MACE-MPA-0 (machine-learned potential) gives Co3Ni2Si10 [C2/m, #12] a lowest q = 0 optical phonon frequency ν_opt (minus sign if imaginary) of 110.3 1/cm. r2SCAN+D3(BJ) gives cubic CsF3Pb [Pm-3m, #221] a direction-averaged hole mass m_h (harmonic mean) of 0.348 m₀. PBE+U predicts that CrKMnO4 [Pnma, #62] has a largest local magnetic moment (spin contribution) of 3.570 μ_B. GGA-PBE gives ordered InGa0.5Al0.5O3 [P-6m2, #187] a mean atomic volume of 11.7 Å^3/atom. In experiments on unstrained NTi2 (I41/amd), a = 4.149, c = 8.786 Å (powder neutron diffraction). In experiments on unstrained NTi2 (P42/mnm), the density is 4.91 g/cm³ (X-ray density). GGA-PBE predicts that δ′-NTi2 [I41/amd, #141] (biaxially strained by -0.75% in the (001) plane) has an a-axis length of 4.117 Å, a c lattice constant of 8.914 Å, a density ρ of 4.824 g/cm^3, a mean nearest-neighbor separation of 2.058 Å, a minimum distance from Ti to its nearest neighbors of 2.058 Å and a longest Ti bond length in the first coordination shell of 2.066 Å. r²SCAN gives Mg2AsH [P4/mmm] (remark: without LO-TO splitting) a highest optical phonon frequency at Γ of 883 1/cm. optB88-vdW predicts that ordered GeS1.5Se0.5 [P3m1, #156] (remark: doubtful: it includes the strain energy of another functional's geometry) has a formation energy per atom of -0.26 eV atom⁻¹. GGA-PBE gives ordered W0.5Mo0.5O3 [P4/nmm, #129] (P = 2.5 GPa) a calculated band gap E_g of 0.19 eV. optB88-vdW predicts that AgAu2Pd [F-43m, #216] has a formation energy per atom of -0.08 eV atom⁻¹. GGA-PBE predicts that ordered Ba0.75Ca0.25Br2 [Pm-3m, #221] has a B_0 of 26 GPa. mBJ gives BaO9Sn3Sr2 [P4/mmm, #123] ([110] axis strained uniaxially by +2.4%) a calculated band gap E_g of 2.37 eV. Experiment gives O3SrTi (cubic perovskite, Pm-3m) a band gap of 3.2 eV. HSE gives O3SrTi [Amm2, #38] a calculated band gap E_g of 3.50 eV. Experimentally, Si (Ia-3) has a volume of 18.26 Å³/atom (diffraction). LDA predicts that BC8 Si has a mean atomic volume of 17.7 Å^3/atom. PBE0@PBE predicts that ordered Ba0.5Sr0.5ZrO3 [P4/mmm, #123] (+3.6% biaxial (001) strain at constant perpendicular cell length) has a calculated lowest direct bandgap of 5.909 eV. r²SCAN gives N2RuZr [R-3m, #166] (+3.6% [0001]/[1-100] shear strain) (remark: without LO-TO splitting) a highest optical phonon frequency at Γ of 636 1/cm. PET-OMat-S (machine-learned potential) gives B2CoFe [P21/m, #11] (+1.6% biaxial (001) strain at constant perpendicular cell length) an E_strained − E_unstrained of 7.945 meV atom⁻¹ and an average of the two in-plane principal stresses (tension taken as positive) of 9.823 GPa.